- Te6O11Br2 (Cmcm, no. 63), S_{Br} center, 1 in 4: PBE+D3(BJ) length of lattice vector a 11.68 Å, b 6.898 Å, unit-cell parameter c 15.68 Å, ⟨d⟩ from the doped site to its 19 NNs 3.527 Å, atomic volume change ΔΩ/Ω0 -0.324 %
- Ga4AlP4N (Cm, no. 8): DFT (PBE) formation energy per atom -0.4 eV/atom
- Ba-Cu compound BaCu (P63/mmc, no. 194): DFT (PBE) cell volume per atom 36 Å³ per atom
- CdHgS2 (R3m), Ga substituting for Cd, 1 in 7: DFT (PBE) (remark: doubtful: it includes the strain energy of another functional's geometry) ΔE_sub 0.2 eV
- cobalt boride (Co2B) (I4/mcm, no. 140): PW91 D(E) averaged from about 0.4 eV below to about 0.4 eV above EF 1.043 states/eV per atom, spin polarisation in the vicinity of the Fermi level -47.68 %, largest local spin magnetic moment μ_spin 0.973 μB [observed: ordered moment = 0.8 μB (tetragonal CuAl2-type, for Co)]
- CoS2 (Pa-3): r2SCAN meta-GGA magnetic moment per atom 0.3 μB per atom [observed: saturation moment per atom = 0.3 μB (cubic pyrite)]
- SnSSe, sheet: LAK (remark: doubtful) EA 4.9 eV
- SnGeSi4 (Imm2, no. 44): DFT (PBE) (remark: without LO-TO splitting) highest Γ-point phonon frequency 446 cm⁻¹
- Nb2CN (Imm2), (100) surface, 7.5 Å film: DFT (PBE) mean nearest-neighbour (NN) spacing 2.140 Å, film thickness t from the outermost nuclear positions 5.798 Å, minimum distance between any two atoms 2.019 Å
- aluminum gallium phosphide (Al2GaP3) (P3m1, no. 156), Sn_{Al} center (site 2 of 2), 1 in 8: DFT (PBE) ΔE_sub 2.1 eV
- B2SbAs (P-4m2, no. 115): AM05 Debye temperature from elastic constants 551.1 K
- GeBi2Te4 (R3m, no. 160), two-dimensional structure, 1 layer: rev-vdW-DF2 (remark: doubtful) IP 5.4 eV
- Sn2Ge3S2Te3 (Cm, no. 8), (010) slab, 6.2 Å film: DFT (PBEsol) IP 4.5 eV
- Mg-Cu-Al compound MgCuAl2, thin film exposing the (001) face, about 14 Å thick, with Ti for the outermost Al: DFT (PBE) work function φ 3.0 eV
- SiC (P3m1), (11-20) surface, 6.2 Å film: PET-MAD-S 1.6 (machine-learned potential) specific surface energy 2.8 J m-2 [observed: SiC (hexagonal, P63mc): mean surface energy = 3 J/m²]
- Si3CGe2 (P3m1), (11-20) surface, 7.3 Å film: DFT (PBEsol) D(E) averaged from about 0.2 eV below to about 0.2 eV above EF 0.231 states/eV per atom
- molybdenum nitride (MoN) (P63/mmc, no. 194), S_{N} center, 1 in 16: DFT (PBE) (remark: doubtful: it includes the strain energy of another functional's geometry) ΔE_sub 2.0 eV
- CsPbBr2Cl (P4/mmm, no. 123): r2SCAN+D3(BJ) (remark: doubtful: the cell and its end members may not have kept one structure) ΔH_mix relative to CsPbCl3 (Pm-3m) and CsPbBr3 (Pm-3m) 1.109 meV per atom
- Ni, (001) slab, 8.7 Å film: EAM (force field) specific surface energy 1.9 J m-2 [observed: Ni (Fm-3m): mean surface energy = 2.28 J/m² (crystal-vapor)]
- Cd2ZnTe3 (Imm2), (010) surface, 13.5 Å film: optB88-vdW (remark: doubtful: it includes the strain energy of another functional's geometry) specific surface energy 0.3 J m-2
- tantalum niobium nitride (Ta2NbN3) (Amm2, no. 38), (010) slab, 8.8 Å film: DFT (PBE) D(E) averaged from about 0.2 eV below to about 0.2 eV above EF 0.500 states/eV per atom
- zinc mercury telluride (ZnHgTe2) (R3m, no. 160), (11-20) slab, 11.3 Å film: DFT (PBE) EA 4.2 eV
- CrSiTe3 (R-3, no. 148), two-dimensional structure, 3 layers: LDA (VWN) largest local spin magnetic moment μ_spin 3.107 μB
- Y3SiN4Br (P-43m, no. 215), In_{Y} center, 1 in 12: DFT (PBE) ΔE_sub 3.9 eV
- hafnium titanium selenide (Hf2TiSe6) (C2/m, no. 12), two-dimensional structure, 1 layer: PBE+D3(BJ) cleavage energy 0.5 J m-2
- tantalum niobium tungsten oxide (TaNbW2O8) (Cmmm, no. 65): DFT-LDA D(E) averaged from about 0.4 eV below to about 0.4 eV above EF 0.365 states/eV per atom
- sodium niobium selenide (NaNbSe2) (P63/mmc, no. 194), (11-20) slab, 7.0 Å film: DFT (PBEsol) (remark: doubtful: the gap is so narrow that the bands may be crossed or inverted) theoretical energy band gap 0.0 eV
- BiSbSe3, As_{Se} center (next to 3 Sb) in a sheet, 1 in 21: BLYP+D3 (remark: doubtful: the moment doesn't fit the electron count, so bands are partly filled on this k-mesh) total spin magnetic moment of the cell 0.693 μB, largest local spin magnetic moment μ_spin 0.107 μB
- BaPCl (Cc, no. 9), (010) slab, 4.7 Å film: LAK (remark: doubtful: it includes the strain energy of another functional's geometry) specific surface energy 0.2 J m-2
- D023 ZrAl3 (I4/mmm), neutral Zr vacancy, 40-atom cell, Al-rich: rSCAN (remark: doubtful: it includes the strain energy of another functional's geometry) defect formation energy 0.7 eV
- hafnium zirconium titanium nitride (HfZrTi2N4) (Pmmm, no. 47): r2SCAN meta-GGA D(E) averaged from about 0.4 eV below to about 0.4 eV above EF 0.388 states/eV per atom
- GeSnO4 (Cmmm, no. 65), (010) slab, 6.6 Å film: DFT (PBEsol) EA 6.4 eV